At the LDA level, In3GaAlN5 [R3m] shows a calculated band gap of 0.29 eV. At the HSE06 level, Ti₃Li [P4/mmm, tetragonal] shows a calculated band gap of 0.00 eV. At the TPSSh level, Mg₄Cd₂TeSe₅ [P1, triclinic] shows a calculated band gap of 2.57 eV. At the LDA level, Co2AgGa2 [P-3m1] shows a calculated band gap of 0.00 eV. At the MS0 level, ordered Hf₀.₅Zr₀.₅S₂ [P3̄m1, trigonal] shows a calculated band gap of 1.25 eV. At the HSE06 level, half-Heusler HfPdSn shows a calculated band gap of 0.60 eV. According to WC, AgCuAl2 [Pmm2] (on the lattice of AgCuZn2) has a calculated band gap of 0.00 eV. According to r²SCAN+SOC, α-TiPd ([001], [100] shear strain component = +3.38%) has a calculated band gap of 0.00 eV. At the mBJ level, wurtzite BeS [P6₃mc, hexagonal] shows a calculated band gap of 4.90 eV. Experimentally, BeS (F-43m) has a band gap of 5.5 eV. At the rMGGAC level, Ag2Ga2SeSTe2 [C2] (-0.5% biaxial strain in the (001) plane) shows a calculated band gap of 1.76 eV. According to HSE06, chalcostibite CuSbS₂ [Pnma, orthorhombic] (at p = 6 GPa) has a calculated band gap of 1.52 eV. Experiment gives CuSbS2 (Pnma) at ambient pressure a band gap of 1.4 eV (powder, diffuse reflectance). At the LDA level, NiPtTe₁₀ [C2/m, monoclinic] shows a calculated band gap of 0.00 eV. At the WC level, ZrIr₂Zn [P4/mmm, tetragonal] ((110) in-plane biaxial strain of +1.5%) shows a calculated band gap of 0.00 eV. At the HSE06 level, V₇Ir [I4/mmm, tetragonal] shows a calculated band gap of 0.00 eV. At the CAM-B3LYP level, Ga₂AlAs₃ [P3m1, trigonal] shows a calculated band gap of 4.02 eV. According to B1WC, AcHgO₆I [P312, trigonal] has a calculated band gap of 2.91 eV.